Simulation summary

Q: What does MACE-MPA-0 (machine-learned potential) give for YScCu2O2Se2 (P4mm)?
A: The lowest optical phonon at the zone centre (negative if imaginary) is 27.45 cm⁻¹.

Q: What does r2SCAN give for ordered Si2.5Ge1.5C (R3m) ([11-20]–[1-100] shear strain: +2.25%)?
A: The density of states within about 0.2 eV of the Fermi level is 0.110 states/eV per atom, the energy relative to the unstrained cell is 1.093 meV/atom and the shear stress is 1.174 GPa.

Q: What does B3LYP give for CuZnGaSe3 (Cm) (ordered Cm structure with 57% unlike-atom pairs) (remark: doubtful: it includes the strain energy of another functional's geometry)?
A: The energy relative to the Cm order with 71% unlike pairs is 30.73 meV/atom.

Task: estimate the PET-OMat-S (machine-learned potential) result for Fe6IrAl (R-3m).
Answer: shear modulus (Hill average) 69.86 GPa, Young's modulus (Hill average) 181.3 GPa, elastic constant C11 279.8 GPa, elastic constant C12 98.67 GPa, elastic constant C13 72.88 GPa and elastic constant C33 297.7 GPa

Q: What does r2SCAN give for Pt3CuAl2 (P3m1) (on the lattice of Ni3CuAl2)?
A: The bulk modulus is 469 GPa.

Q: What does v2-sregTM give for Hf3S2Se2Te2 (P3m1) ([1-100]–[0001] shear strain: +3.6%)?
A: The computed band gap is 0.00 eV.

Task: estimate the PBEsol result for TiPo (P63/mmc).
Answer: density of states within about 0.2 eV of the Fermi level 0.683 states/eV per atom and mean Fermi velocity 2.080 10⁵ m/s

Task: estimate the WC result for Pt3Au (Pm-3m).
Answer: density of states within about 0.2 eV of the Fermi level 1.046 states/eV per atom and mean Fermi velocity 4.049 10⁵ m/s

Task: estimate the r2SCAN result for Li2SrPH (Cmcm).
Answer: hole mass (harmonic mean over directions) 0.475 m_e

Q: What does r2SCAN give for diindium trioxide (C2/m)?
A: The lattice constant a is 13.70 Å, the lattice constant b is 3.309 Å, the lattice constant c is 8.317 Å, the density is 7.485 g/cm³, the mean distance to the nearest neighbour is 2.139 Å and the β of the conventional cell is 101.5 °.
In experiments on In2O3 (Ia-3), the density is 7.12 g/cm³ (bulk).

Q: What does PET-OMat-S (machine-learned potential) give for Mo2WRu4Co (C2/m)?
A: The shear modulus (Hill average) is 124.2 GPa, the Young's modulus (Hill average) is 323.1 GPa, the Poisson's ratio (Hill average) is 0.301, the longitudinal speed of sound in a polycrystal is 5.964 km/s, the transverse speed of sound in a polycrystal is 3.182 km/s and the elastic Debye temperature is 437.0 K.

Q: What does MACE-MPA-0 (machine-learned potential) give for TaMnPd6 (P4/mmm)?
A: The elastic constant C44 is 105.0 GPa, the Poisson's ratio (Hill average) is 0.300, the longitudinal speed of sound in a polycrystal is 5.106 km/s, the transverse speed of sound in a polycrystal is 2.727 km/s and the elastic Debye temperature is 363.9 K.

Q: What does rVV10 give for Cu2TeI6 (R-3)?
A: The bulk modulus is 19 GPa.

Task: estimate the SOGGA result for BeCdSe2 (I-42d).
Answer: hole mass (harmonic mean over directions) 0.347 m_e, shear modulus (Hill average) 28.59 GPa, Young's modulus (Hill average) 74.89 GPa, elastic constant C11 96.82 GPa and elastic constant C12 54.73 GPa

Task: estimate the GW (G0W0 from PBEsol) result for zinc-blende gallium mononitride (-2.4% [110] uniaxial strain, lateral dimensions fixed).
Answer: computed smallest direct gap 2.985 eV
In the lab, unstrained GaN (zincblende, F-43m) shows a band gap of 3.3 eV (0 K, direct).

Q: What does r2SCAN give for SrRhCoSnSi (Imm2)?
A: The volume is 19.5 Å³ per atom.

Q: What does PBEsol give for sodium manganese(III) oxide (P2/c)?
A: The shortest distance from Mn to its first shell of neighbours is 1.904 Å and the longest distance from Mn to its first shell of neighbours is 1.920 Å.

Q: What does HSE03 give for CoNi5 (P4/mmm) (+1.5% biaxial strain in the (001) plane, other dimensions held)?
A: The density of states within about 0.2 eV of the Fermi level is 0.495 states/eV per atom, the spin polarisation near the Fermi level is -59.97 % and the largest spin moment on one atom is 2.160 μB.

Q: What does HSE06 give for PtMo2Se4Te2 (P3m1)?
A: The computed band gap is 0.00 eV.

Task: estimate the HSE06 result for Cd6S3Se2Te (R3m).
Answer: computed band gap 0.78 eV

Q: What does MACE-MPA-0 (machine-learned potential) give for Fe5Co6Ga (Immm)?
A: The volume is 11.7 Å³ per atom.

Q: What does HSE06 give for KInBa2Br6 (R3)?
A: The density is 3.468 g/cm³, the mean distance to the nearest neighbour is 3.232 Å, the lattice constant a is 8.340 Å, the lattice constant c is 21.65 Å and the mean distance from the In site to its 6 nearest neighbours is 3.358 Å.

Task: estimate the SevenNet-0 (machine-learned potential) result for B2 W0.5Mo0.5 (biaxial ε∥ = -1%, (001) plane).
Answer: volume 16.0 Å³ per atom

Task: estimate the PBEsol result for RbInI4O12 (C2).
Answer: formation energy -0.80 eV per atom

Q: What does r2SCAN+rVV10 give for TiTaNiCu2 (P4/nmm) (-2.4% biaxial strain in the (110) plane)?
A: The computed band gap is 0.00 eV.

Q: What does SCAN give for Ni2CuIn2 (P-3m1) (remark: doubtful: it includes the strain energy of another functional's geometry)?
A: The formation energy is -0.06 eV per atom.

Q: What does rev-vdW-DF2 give for AgCuBi2O2S2 (P-4m2)?
A: The volume is 17.0 Å³ per atom.

Q: What does rMS-RPBEl give for CeSi (Pnma) (+1.6% uniaxial strain along [010])?
A: The magnetic moment is 0.50 μB per atom.
In the lab, unstrained CeSi (orthorhombic FeB-type, Pnma) shows a saturation moment per atom of 0.875 μB (single crystal).

Q: What does r2SCAN give for n = 3 Ruddlesden–Popper Sr4Ti3O10 ([110]–[001] shear strain: +4.5%)?
A: The energy relative to the unstrained cell is 7.284 meV/atom and the shear stress is 4.091 GPa.

Task: estimate the mBEEF result for Sr4Ga2Ge2BiAs (Pm) (remark: doubtful: it includes the strain energy of another functional's geometry).
Answer: formation energy -0.62 eV per atom

Q: What does LDA give for α-O (C2/m) (-1.5% biaxial strain in the (100) plane)?
A: The electron effective mass is 2.29 electron masses.

Task: estimate the r2SCAN result for K2GeBr6 (I4/m).
Answer: formation energy -1.34 eV per atom